Simulation summary

Compound  Space group  Case  Theory  Remark  Result  observed
trigonal Ag5Pb2O6  P-31m  -1.2% [0001] uniaxial strain  DFT-PBE  -  lattice parameter along the a axis 6.085 Å; c lattice constant 6.424 Å; mass density 8.461 g/cc; ⟨d_NN⟩ 2.175 Å; minimum first-shell distance around Ag 2.118 Å; distance from silver to the furthest atom in its first coordination sphere 2.326 Å  unstrained Ag5Pb2O6 (hexagonal layered, Kagome silver layers, P-31m): a = 5.932, c = 6.41 Å (powder, diffraction)
Mo2GaC MAX phase  P63/mmc  +0.75% biaxial strain in the (0001) plane  DFT-PBEsol  -  lattice parameter along the a axis 3.058 Å; c lattice constant 12.96 Å; mass density 8.660 g/cc; ⟨d_NN⟩ 2.263 Å; minimum first-shell distance around Mo 2.105 Å; distance from molybdenum to the furthest atom in its first coordination sphere 2.105 Å  unstrained Mo2GaC (MAX phase, P63/mmc): a = 3.01, c = 13.18 Å; unstrained Mo2GaC (P63/mmc): density 8.79 g/cm³ (theoretical density from lattice parameters)
tetragonal ordered Hf1.5Zr0.5CN  I4/mmm  -  DFT (r2SCAN)  -  lattice parameter along the a axis 4.593 Å; c lattice constant 9.177 Å; mass density 11.64 g/cc; ⟨d_NN⟩ 2.286 Å; minimum first-shell distance around C 2.271 Å; distance from carbon to the furthest atom in its first coordination sphere 2.318 Å  -
hexagonal AuGaTe2  P-6m2  -  PBE+D3(BJ)  -  lattice parameter along the a axis 4.591 Å; c lattice constant 20.57 Å; mass density 6.925 g/cc; ⟨d_NN⟩ 2.723 Å  -
monoclinic ordered Hf0.5Zr0.5O2  Pc  +0.5% [001] uniaxial strain  DFT-PBE  -  lattice parameter along the a axis 5.101 Å; b 5.068 Å; c lattice constant 5.321 Å; mass density 8.056 g/cc; ⟨d_NN⟩ 2.070 Å; minimum first-shell distance around Hf 2.043 Å  -
monoclinic TaWS4  Cm  +3.6% [100] uniaxial strain  PBE+D3(BJ)  -  lattice parameter along the a axis 12.48 Å; b 3.223 Å; c lattice constant 11.21 Å; mass density 7.377 g/cc; ⟨d_NN⟩ 2.430 Å; minimum first-shell distance around W 2.409 Å  -
trigonal ordered In0.375Ga0.375Al0.25As  P3m1  +2.4% isotropic strain within the (0001) plane  DFT-PBE  -  lattice parameter along the a axis 4.269 Å; c lattice constant 27.23 Å; mass density 4.663 g/cc; ⟨d_NN⟩ 2.550 Å; minimum first-shell distance around Ga 2.510 Å; distance from gallium to the furthest atom in its first coordination sphere 2.586 Å  -
monoclinic Sn5Cd3O8  Cm  -  rVV10  -  lattice parameter along the a axis 23.51 Å; b 4.005 Å; c lattice constant 6.273 Å; mass density 5.974 g/cc; ⟨d_NN⟩ 2.152 Å; lattice angle β of the conventional cell 94.80 °  -
tetragonal Sr2MnCoO6  P4/mmm  -  DFT-PBEsol  -  lattice parameter along the a axis 5.386 Å; c lattice constant 3.728 Å; mass density 5.913 g/cc; ⟨d_NN⟩ 2.034 Å  -
trigonal Ti5NbC3N3  P3m1  -3% [1-100] uniaxial strain  DFT-PBE  -  lattice parameter along the a axis 2.986 Å; c lattice constant 15.13 Å; mass density 5.729 g/cc; ⟨d_NN⟩ 2.117 Å; minimum first-shell distance around Ti 2.098 Å; distance from titanium to the furthest atom in its first coordination sphere 2.168 Å  -
rhombohedral Hf2Ta3C5  R-3m  -1% [1-100] uniaxial strain  DFT-PBEsol  -  lattice parameter along the a axis 3.165 Å; c lattice constant 39.17 Å; mass density 13.99 g/cc; ⟨d_NN⟩ 2.234 Å; minimum first-shell distance around C 2.218 Å; distance from carbon to the furthest atom in its first coordination sphere 2.298 Å  -
Cd2AsPTe6  Cm  -  PBE+D3(BJ)  -  lattice parameter along the a axis 7.016 Å; b 12.15 Å; c lattice constant 7.507 Å; mass density 5.968 g/cc; ⟨d_NN⟩ 2.595 Å; lattice angle β of the conventional cell 107.6 °  -
orthorhombic K2Ti2MnO7  P21212  -  PBE+U  -  lattice parameter along the a axis 8.375 Å; b 8.760 Å; c lattice constant 5.760 Å  -
monoclinic ordered Zr0.5Ti0.5O2  Cm  -  DFT-PBEsol  -  lattice parameter along the a axis 12.79 Å; b 3.865 Å; c lattice constant 6.773 Å; mass density 4.212 g/cc; ⟨d_NN⟩ 1.913 Å; lattice angle β of the conventional cell 107.0 °  Zr0.5Ti0.5O2 (orthorhombic, Pbcn): density 5.15 g/cm³ (theoretical density from unit cell)
rhombohedral Mn3SnN  R-3m  +0.8% isotropic strain within the (0001) plane  DFT-PBE  -  lattice parameter along the a axis 5.600 Å; c lattice constant 7.043 Å; mass density 7.748 g/cc; ⟨d_NN⟩ 2.158 Å; minimum first-shell distance around N 1.998 Å; distance from nitrogen to the furthest atom in its first coordination sphere 1.998 Å  -
rhombohedral CaPbPt3O8  R3m  +3% [11-20] uniaxial strain  DFT (LDA)  -  lattice parameter along the a axis 6.240 Å; c lattice constant 15.34 Å; mass density 9.064 g/cc; ⟨d_NN⟩ 2.062 Å; minimum first-shell distance around Pt 2.004 Å; distance from platinum to the furthest atom in its first coordination sphere 2.042 Å  -
rhombohedral ordered CoSi0.25Ge0.75  R3  +2% isotropic strain within the (0001) plane  DFT-PBEsol  -  lattice parameter along the a axis 6.543 Å; c lattice constant 7.692 Å; mass density 8.415 g/cc; ⟨d_NN⟩ 2.334 Å; minimum first-shell distance around Co 2.276 Å; distance from cobalt to the furthest atom in its first coordination sphere 2.857 Å  -
tetragonal Ti2NbC2N  I4mm  -  DFT-PBEsol  -  lattice parameter along the a axis 3.062 Å; c lattice constant 12.96 Å; mass density 6.195 g/cc; ⟨d_NN⟩ 2.116 Å; minimum first-shell distance around N 2.095 Å; distance from nitrogen to the furthest atom in its first coordination sphere 2.211 Å  -
cubic BaSnO3  Pm-3m  -  DFT (r2SCAN)  -  lattice parameter along the a axis 4.135 Å; mass density 7.138 g/cc; ⟨d_NN⟩ 2.239 Å  a = 4.112 Å (cubic perovskite), density 7.23 g/cm³ (calculated from lattice parameter)
GaAl3N2P2  Pm  -  DFT-PBE  -  lattice parameter along the a axis 5.708 Å; b 3.493 Å; c lattice constant 6.101 Å; mass density 3.284 g/cc; ⟨d_NN⟩ 2.047 Å; lattice angle β of the conventional cell 90.50 °  -
orthorhombic ZrNbTa2Si4  Pmmm  -  DFT-PBEsol  -  lattice parameter along the a axis 3.607 Å; b 4.665 Å; c lattice constant 7.566 Å; mass density 8.586 g/cc; ⟨d_NN⟩ 2.602 Å; minimum first-shell distance around Si 2.579 Å  -
rhombohedral HfWC2  R-3m  +2% [1-100] uniaxial strain  DFT-PBE  -  lattice parameter along the a axis 3.219 Å; c lattice constant 15.52 Å; mass density 13.99 g/cc; ⟨d_NN⟩ 2.230 Å; minimum first-shell distance around C 2.211 Å; distance from carbon to the furthest atom in its first coordination sphere 2.306 Å  -
monoclinic ordered Mg0.6Zn0.4O  C2/m  +1.6% isotropic strain within the (001) plane  DFT-PBE  -  lattice parameter along the a axis 10.21 Å; b 3.080 Å; c lattice constant 7.410 Å; mass density 4.697 g/cc; ⟨d_NN⟩ 2.111 Å; minimum first-shell distance around Mg 2.090 Å  -
trigonal ordered MoS1.5Te0.5  P3m1  -  PBE+D3(BJ)  -  lattice parameter along the a axis 3.231 Å; c lattice constant 12.47 Å; mass density 6.125 g/cc; ⟨d_NN⟩ 2.458 Å  -
orthorhombic HfTaGeO6  Imm2  -  DFT (r2SCAN)  -  lattice parameter along the a axis 3.518 Å; b 4.988 Å; c lattice constant 10.49 Å; mass density 9.528 g/cc; ⟨d_NN⟩ 2.097 Å; minimum first-shell distance around O 2.044 Å  -
tetragonal PdAs2  I4/mmm  -  PBE+D3(BJ)  -  lattice parameter along the a axis 2.989 Å; c lattice constant 11.41 Å; mass density 8.352 g/cc; ⟨d_NN⟩ 2.705 Å; minimum first-shell distance around Pd 2.705 Å; distance from palladium to the furthest atom in its first coordination sphere 2.989 Å  PdAs2 (pyrite, Pa-3): density 7.94 g/cm³ (298 K)
monoclinic NbTi5O12  C2/m  -0.8% isotropic strain within the (001) plane  DFT-PBEsol  -  lattice parameter along the a axis 8.746 Å; b 6.518 Å; c lattice constant 7.193 Å; mass density 4.614 g/cc; ⟨d_NN⟩ 1.941 Å; minimum first-shell distance around O 1.910 Å  -
CdI2-type MnI2  -  P = 8 GPa  rev-vdW-DF2  not the ground state  lattice parameter along the a axis 3.860 Å; c lattice constant 6.195 Å; mass density 6.412 g/cc; ⟨d_NN⟩ 2.778 Å; minimum first-shell distance around I 2.778 Å; distance from iodine to the furthest atom in its first coordination sphere 2.778 Å  MnI2 (CdI2 type, P-3m1) at ambient pressure: a = 4.146, c = 6.829 Å (298 K); MnI2 (P-3m1) at ambient pressure: density 5.01 g/cm³
trigonal ordered Hg0.5Zn0.5S  P3m1  -1% isotropic strain within the (0001) plane  DFT (LDA)  -  lattice parameter along the a axis 3.867 Å; c lattice constant 32.92 Å; mass density 6.427 g/cc; ⟨d_NN⟩ 2.363 Å; minimum first-shell distance around Hg 2.453 Å; distance from mercury to the furthest atom in its first coordination sphere 2.502 Å  -
MnP-type NiSi  -  -1% [001] uniaxial strain  DFT-PBE  -  lattice parameter along the a axis 5.146 Å; b 3.410 Å; c lattice constant 5.547 Å; mass density 5.922 g/cc; ⟨d_NN⟩ 2.286 Å; minimum first-shell distance around Ni 2.286 Å  NiSi (Pnma): a = 5.186, b = 3.331, c = 5.625 Å (powder X-ray diffraction, on the paper's own axes); unstrained NiSi (Pnma): density 5.99 g/cm³
rhombohedral WReS2Se2  R3m  -  PBE+D3(BJ)  -  lattice parameter along the a axis 3.188 Å; c lattice constant 37.41 Å; mass density 8.958 g/cc; ⟨d_NN⟩ 2.443 Å  -
hexagonal Mn2P  P-62m  FM ordering  DFT-PBEsol  -  lattice parameter along the a axis 5.997 Å; c lattice constant 3.215 Å; mass density 7.008 g/cc; ⟨d_NN⟩ 2.292 Å  Mn2P (Fe2P type, P-62m): a = 6.081, c = 3.46 Å, density 6.32 g/cm³